Computed values

formula & space group & system & functional & remark & result & experimental value \\
\hline
InScO$_3$ & R32, No. 155 & - & DFT-PBEsol & - & elastic stiffness coefficient c$_{13}$ 120.4 GPa; elastic stiffness coefficient c$_{33}$ 234.7 GPa; elastic stiffness coefficient c$_{44}$ 69.77 GPa; ν$_H$ 0.326; polycrystalline longitudinal sound velocity 6.903 km/s; polycrystalline transverse sound velocity 3.510 km/s & - \\
RuW$_3$CN$_3$ & P$\bar{6}$m2, No. 187 & - & SCAN & - & density of states within about 0.2 eV of the Fermi energy 0.493 states/eV per atom & - \\
Cu3Au-type MnNi$_3$ & - & (001) biaxial strain, ε = +0.8% & TM & - & density of states within about 0.2 eV of the Fermi energy 0.750 states/eV per atom; average Fermi velocity 3.271 10⁵ m/s; near-E$_F$ spin polarization 8.63 %; largest atomic spin magnetic moment 3.316 μ_B; energy difference ΔE with respect to the unstrained lattice 1.029 meV atom⁻¹; average in-plane stress (tensile positive) 2.242 GPa & unstrained MnNi3 (Pm-3m): ordered moment 3.2 μB (for Mn, ordered alloy) \\
BaAl$_2$PtAu & I4mm, No. 107 & - & MACE-MPA-0 (machine-learned potential) & - & compression modulus 48 GPa & - \\
PdPtTe$_2$ & Pmmm, No. 47 & - & DFT (r2SCAN) & - & density of states within about 0.2 eV of the Fermi energy 0.141 states/eV per atom & - \\
chalcopyrite ZnSiN$_2$ & - & (110) biaxial strain, ε = +3% & DFT (r2SCAN) & - & energy difference ΔE with respect to the unstrained lattice 25.05 meV atom⁻¹; average in-plane stress (tensile positive) 12.61 GPa & - \\
FeMn$_3$Al$_2$ & P4/mmm, No. 123 & - & PBEsol+DMFT & - & largest paramagnetic-state d-shell local moment at long times 2.591 μ_B; max. d-shell μ$_{inst}$ 3.028 μ_B & - \\
Sr$_2$CaInO & P4/mmm, No. 123 & - & hybrid DFT (HSE06) & - & calculated VBM–CBM gap 0.00 eV & - \\
Ba2SrIn4O9 & R32 & - & DFT-PBEsol & - & ΔE$_f$ -2.03 eV/atom & - \\
AuCd$_2$AlS$_4$ & I$\bar{4}$2m, No. 121 & - & r²SCAN+rVV10+SOC & - & cell volume per atom 22.7 Å3/atom & - \\
Cu2MgSiS4 & Pc & - & r²SCAN+rVV10 & - & calculated VBM–CBM gap 2.26 eV & Cu2MgSiS4 (Pmn21): band gap 3.2 eV (powder, UV/Vis/NIR diffuse reflectance) \\
SrCa$_2$As$_2$ & P$\bar{3}$m1, No. 164 & constrained to the SrCa$_2$P$_2$ lattice & hybrid DFT (HSE06) & - & calculated VBM–CBM gap 2.18 eV & - \\
GeSi$_3$ & Fmm2, No. 42 & - & hybrid DFT (HSE06) & - & calculated lowest direct bandgap 0.928 eV & - \\
Mg$_2$SCl$_2$ & P$\bar{3}$m1, No. 164 & - & HSE06+D3(BJ) & - & average electron effective mass 0.46 m₀ & - \\
RbLuS2 & P63/mmc & - & DFT-PBEsol & without LO-TO splitting & top zone-centre optical mode 287 cm-1 & - \\
Hf2Ti4C3N & C2 & - & r²SCAN+SOC & - & density of states within about 0.4 eV of the Fermi energy 0.446 states/eV per atom; E$_{mix}$ (ref. HfTi$_2$N$_2$ and HfTi$_2$C$_2$, both Immm) -18.54 meV atom⁻¹ & - \\
YGe$_2$NbO$_8$ & I$\bar{4}$, No. 82 & - & PET-MAD-S 1.6+D3(BJ) (machine-learned potential) & without LO-TO splitting & top zone-centre optical mode 790 cm-1 & - \\
MgNi2Cu3 & P6/mmm & - & DFT (r2SCAN) & - & density of states within about 0.2 eV of the Fermi energy 0.487 states/eV per atom & - \\
MnAuF$_6$ & R$\bar{3}$, No. 148 & - & DFT (r2SCAN) & - & mass per unit volume 5.824 g/cm3; average nearest-neighbor distance 1.873 Å; cell length a 5.053 Å; lattice parameter c 14.16 Å; mean Au-site bond distance (CN = 6) 2.221 Å & - \\
Ca$_2$LaNbO$_6$ & C2/m, No. 12 & - & SG4 & - & average electron effective mass 0.89 m₀ & - \\
MgIn$_2$SeS$_2$Te & P1, No. 1 & constrained to the MgGa$_2$SeS$_2$Te lattice & SOGGA11-X & - & calculated lowest direct bandgap 4.041 eV & - \\
CsPbCl$_3$ & Pm$\bar{3}$m, No. 221 & constrained to the CsYbCl$_3$ lattice & M06-SX & - & calculated VBM–CBM gap 2.16 eV & - \\
CaTiF$_6$ & Fm$\bar{3}$m, No. 225 & - & r²SCAN+D3(BJ) & - & lowest Γ-point phonon frequency excluding acoustic modes (imaginary reported as negative) -29.31 cm-1; one-third of the trace of the high-frequency dielectric tensor 2.054; zero-frequency electronic refractive index (directional average) 1.433; double refraction (n$_e$ − n$_o$) 0.000 & - \\
Sn$_3$Si$_5$Ge$_8$ & R3m, No. 160 & - & DFT-PBEsol & - & calculated VBM–CBM gap 0.00 eV & - \\